Hf3NiGe2 (100) (Pnma, no. 62), 5.3 Å thick
functional: r²SCAN
mean distance to the nearest neighbour: 2.529 Å
distance between the film's outermost nuclei: 5.334 Å
shortest distance between two atoms: 2.387 Å

Cd5HgTe6 (C2)
functional: MACE-MPA-0 (machine-learned potential)
bulk modulus: 34 GPa

germanium disulphide-II
functional: BLYP
volume: 27.9 Å³/atom
experiment: volume 22.88 Å³/atom (diffraction)

LaFe2Ga9 (P6/mmm, no. 191), neutral vacancy on the Ga sublattice (10-fold site), 24 atoms per supercell
functional: PBEsol
density of states within about 0.4 eV of the Fermi level: 0.480 states/eV per atom

CoRhAs2S2 (P2_1, no. 4)
functional: HSE06
mean distance from Rh to its 6 nearest neighbours: 2.397 Å
mean distance from Co to its 6 nearest neighbours: 2.330 Å

YAgS2 (100) (C2, no. 5), 13.3 Å thick
functional: HSE06
calculated band gap: 2.73 eV

hexagonal ZrO (P-62m)
functional: r2SCAN+SOC
remark: doubtful: the average over energy may be far from the value at the Fermi level itself, and can even change the other way
density of states within about 0.4 eV of the Fermi level: 0.051 states/eV per atom

VNi6Ge6 (P6/mmm)
functional: PBEsol
magnetic moment: 0.15 μB/atom

FeCo4Pt (P6/mmm, no. 191)
functional: r²SCAN
density of states within about 0.2 eV of the Fermi level: 0.709 states/eV per atom
spin polarisation near the Fermi level: -64.68 %
shear modulus (Hill average): 40.27 GPa
Young's modulus (Hill average): 113.2 GPa
elastic constant C11: 339.4 GPa
elastic constant C12: 120.4 GPa

Ti6Si2C (P-62m, no. 189)
functional: HSE06
calculated band gap: 0.00 eV

Fe5Co (P-3m1)
functional: PBEsol+SOC
remark: doubtful: the cells may be in different spin or electronic states, so their differences needn't come from the stated change
density of states within about 0.4 eV of the Fermi level: 1.446 states/eV per atom

H2Cu3O2F4 (P2_1/c, no. 14)
functional: r²SCAN
remark: not the ground state
lattice constant a: 5.502 Å
lattice constant b: 4.797 Å
lattice constant c: 9.823 Å

ZrCu2Sn (10-10) (P6_3/mmc, no. 194), 3.7 Å thick
functional: r²SCAN
mean distance to the nearest neighbour: 2.576 Å
distance between the film's outermost nuclei: 3.275 Å
shortest distance between two atoms: 2.487 Å

KRh2P2 (100) (I4/mmm, no. 139), 7.8 Å thick
functional: r2SCAN+D3(BJ)-ATM
surface energy: 1.30 J/m2

Ti5AlPb2 (101) (I4/mcm, no. 140), 4.6 Å thick
functional: WC
density of states within about 0.2 eV of the Fermi level: 1.466 states/eV per atom

tetragonal calcium dichloride (101), 10.4 Å thick
functional: HSE06
electron affinity: 1.83 eV

Zr3GeO8 (I-42m, no. 121), Ir replacing Ge, 1 in every 4 substituted
functional: PBEsol
net spin moment of the cell: 1 μB
largest spin moment on one atom: 0.492 μB

tau-MnAl (P4/mmm)
functional: PBEsol
density of states within about 0.4 eV of the Fermi level: 0.591 states/eV per atom
spin polarisation near the Fermi level: -41.39 %
largest spin moment on one atom: 2.278 μB
experiment: MnAl (τ, P4/mmm): ordered moment 1.94 μB (for Mn)

PdGeTe (P2_13, no. 198), neutral vacancy on the Pd sublattice, 24 atoms per supercell
functional: r2SCAN+rVV10
density of states within about 0.4 eV of the Fermi level: 0.326 states/eV per atom

BaTeSe2 (C2/c, no. 15)
functional: r²SCAN
formation energy: -1.20 eV/atom

Ca5MgTe5S (Cm)
functional: SevenNet-l3i5 (machine-learned potential)
formation energy: -1.56 eV/atom

CaGaBSnO6 (R3, no. 146)
functional: AK13
mean electronic relative permittivity: 3.149
long-wavelength refractive index (mean over directions): 1.775
birefringence (extraordinary less ordinary index): -0.149

PdAu2Al6 (001) (Immm, no. 71), 19.0 Å thick
functional: optB86b-vdW
remark: doubtful: it includes the strain energy of another functional's geometry
surface energy: 1.37 J/m2

In4GaAl3N8 (Pm, no. 6), Cd replacing In (site 2 of 4), 1 in every 8 substituted
functional: r2SCAN+rVV10
substitution energy: 2.33 eV

ordered Ta0.8Nb0.2C (001) (I4/m, no. 87), 8.9 Å thick
functional: r²SCAN
surface energy: 1.63 J/m2

Sc2SeS (P63/mmc)
functional: r2SCAN+rVV10+SOC
density of states within about 0.4 eV of the Fermi level: 0.385 states/eV per atom

Rb2MnI6 (Fm-3m, no. 225), neutral interstitial Rb, 36 atoms per supercell
functional: LDA
calculated gap between filled and empty levels: 0.000 eV

MnFeGa12 (Amm2), Zn substituting for Ga (next to 1 Fe and 10 Ga), 1 in 24
functional: PBEsol
remark: doubtful: the cells may differ in a second way, such as a distortion that only some of them made, so their differences needn't come from the stated change
density of states within about 0.4 eV of the Fermi level: 0.344 states/eV per atom

Ba5AgZn4 (P4/mmm), (110) surface, 5.7 Å film
functional: HISS
remark: doubtful: it includes the strain energy of another functional's geometry
surface energy: 0.41 J/m2

BSe (P-3m1), sheet, 2 layers
functional: rVV10
cleavage energy: 0.36 J/m2

K2TiBr4I2 (C2/m), (001) surface, 6.2 Å film
functional: rev-vdW-DF2
calculated smallest direct gap: 1.221 eV

Mg4Sc5Rh (110) (P4/mmm, no. 123), 9.2 Å thick
functional: HSE06
work function: 3.44 eV